* Ti4InAlO2 in P-6m2, no. 187: r2SCAN density of states within about 0.2 eV of the Fermi level 0.620 states/eV per atom
* beta-MnO2 in P42/mnm, +2% uniaxial strain along [001], other dimensions held: revPBE density of states within about 0.2 eV of the Fermi level 0.161 states/eV per atom, largest spin moment on one atom 2.468 μB [measured: unstrained MnO2 (P42/mnm): ordered moment 2.34 μB (for Mn)]